In5S5Cl (P21/m): calculated and measured properties

Volume. Calculations give 24.29 Å³/atom with PET-MAD-S 1.6 (machine-learned potential), 23.8 Å³/atom with r2SCAN+rVV10, 24.42 Å³/atom with r2SCAN and 25.18 Å³/atom with PBE. In the lab it is 23.65 Å³/atom (diffraction).